When La₂Pt₂O₇ [Fd-3m, #227] is calculated with hybrid DFT (HSE06), the theoretical electronic band gap is 2.51 eV. We ran DFT (r2SCAN) on Cu2MoO5 [C2/m] and found that its G is 21 GPa and its Young's modulus is 57 GPa. When In3GaO6 [R-3] is calculated with Boltzmann equation in the hybrid HSE06, the HSE06 BTE fraction of phonon thermal conductivity arising from intermode tunneling at 300 K is 6.00 %, the ratio of maximum to minimum directional lattice thermal conductivity at 300 K from the Boltzmann transport equation with HSE06 is 1.18, the smallest principal value of the HSE06 BTE lattice thermal conductivity tensor at 300 K is 9.80 W/m-K, the mean relative phonon linewidth at 300 K (HSE06) is 2.2 % and the average lattice thermal conductivity at 300 K (HSE06) is 11.01 W/m-K. We ran DFT (r2SCAN) on the (11-21) face of TiTa₆Nb₂ [P-3m1, #164] and found that its E_surf is 2.63 J/m2. When Er₂Ni₁₂As₇ [P-6, #174] is calculated with DFT (r2SCAN), the average volume per atom is 13.4 Å³ per atom. In experiments on it, the volume is 13.69 Å³/atom (diffraction). We ran DFT (r2SCAN) on K₃DyV₂O₈ [P-3m1, #164] and found that its frequency of the most intense infrared-active mode is 758 1/cm, its maximum IR mode intensity is 6347 km/mol per formula unit, its summed intensity of all IR-active modes per unit volume is 48.44 km/mol per Å³, its fraction of the total IR intensity in the strongest line is 57 % and its highest Γ-point phonon frequency without LO–TO splitting is 966 1/cm. We ran DFT (r2SCAN) on Ca3ZnO4 [R-3c] and found that its ρ_calc is 3.94 g/cc, its signed distance to the hull of all other phases (positive above) is 159 meV atom⁻¹ and its cohesive energy per atom is 5.05 eV atom⁻¹. We ran hybrid DFT (HSE06) on HfTi₂N₄ [Pnma, #62] and found that its theoretical minimum direct band gap is 0.72 eV. We ran DFT (r2SCAN) on the (013) surface of CaCu6In6 [Immm] and found that its E_surf is 0.98 J/m2. When kyawthuite (bismuth antimonate) is calculated with hybrid DFT (HSE06), the theoretical minimum direct band gap is 4.40 eV and the theoretical Eg^SOC is 4.08 eV. When In7AlP8 [F-43m] is calculated with Boltzmann equation in r2SCAN, the max/min LTC anisotropy at 300 K (DFT-r2SCAN + BTE) is 1.00, the lattice contribution to the thermal conductivity along the least conducting axis at 300 K, calculated by solving the BTE with the r²SCAN functional is 36.78 W/m-K, the mean relative phonon linewidth at 300 K (BTE, r2SCAN) is 0.40 % and the directionally averaged lattice contribution to the thermal conductivity at 300 K (DFT, r2SCAN) is 36.8 W/m-K. When the (111) face of alpha-calcium metal is calculated with DFT (r2SCAN), the work function Φ is 3.05 eV. Experiment gives Ca (Fm-3m) a work function of 2.87 eV (photoelectric). We ran r2SCAN+rVV10 on the (110) face of MnAu₈ [I4/mmm, #139] and found that its E_surf is 1.28 J/m2. We ran DFT (r2SCAN) on Gd₃InO₆ [Ia-3, #206] (gap: HSE06, wavelength: 589, thickness: 500) and found that its theoretical Kane energy EP of the lowest direct interband transition is 1.21 eV. When SrCuGe [P-6m2, #187] is calculated with r2SCAN, from the Fermi surface, the average unscreened plasma frequency is 4.73 eV. When La2Sn2O7 [Fd-3m] is calculated with hybrid DFT (HSE06), the theoretical electronic band gap is 4.39 eV. Experiment gives it a band gap of 4.5 eV (pyrochlore). When MoO3-II [P21/m] is calculated with r2SCAN+D4, the theoretical electronic band gap is 2.35 eV. Experiment gives MoO3 (orthorhombic alpha-MoO3, Pnma) a band gap of 3.2 eV. We ran DFT (r2SCAN) on Sn₂Te₃ [Pnma, #62] and found that its K0 is 18 GPa. We ran Meep, on r2SCAN on Ho₂Ir₂Zn [Immm, #71] and found that its wire-grid polarization extinction ratio (PER) at 193 nm is 19.9 dB and its wire-grid pass-axis transmission (193 nm) is 28 %. We ran r2SCANh, of the electrons alone, at long wavelengths on KHgP₃O₉ [P2₁2₁2₁, #19] and found that its optical birefringence is 0.020 and its RI is 1.612. When Li₂Fe₃F₈ [P4₃32, #212] (temperature: 300, grain: 20) is calculated with r2SCAN+U (remark: without scattering by spins), the largest principal value of the r2SCAN+U BTE lattice thermal conductivity tensor at 300 K is 2.87 W/m-K, the average κL at 300 K without isotope scattering (r2SCAN+U, phonon BTE) is 2.87 W/m-K, the lattice thermal conductivity along the a axis at 300 K from the Boltzmann transport equation with r2SCAN+U is 2.87 W/m-K, the b-axis κL at 300 K from the phonon BTE with r2SCAN+U is 2.87 W/m-K and the phonon thermal conductivity in the c direction at 300 K from the BTE with r2SCAN+U force constants is 2.87 W/m-K. When Rb₂As₃ [Fmmm, #69] is calculated with AMSET without the carriers' screening of phonons (r2SCAN's bands fitted to HSE06's, with spin-orbit coupling), the AMSET-calculated electron mobility μe at 600 K is 2 cm²/Vs, the peak n-type thermoelectric power factor S²σ at 600 K from AMSET is 4.5 μW/(cm K²), the Seebeck coefficient calculated with AMSET at 600 K and an electron concentration of 10¹⁹ cm⁻³ is -508 uV/K, the maximum n-type thermoelectric figure of merit at 600 K for an assumed κL is 0.23, the AMSET-calculated n-type mobility at 600 K along the axis with the second-highest mobility is 2 cm²/Vs and the polar optical phonon scattering rate of electrons in the pure crystal at 600 K is 454.2 per ps. When Zr₂CoAl₈ [P4/mmm, #123] is calculated with DFT (r2SCAN), the total magnetic moment per atom is 0.00 μB per atom. We ran DFT (r2SCAN) on the (101) surface of GdPd2O4 [I41/a] and found that its E_surf is 1.50 J/m2.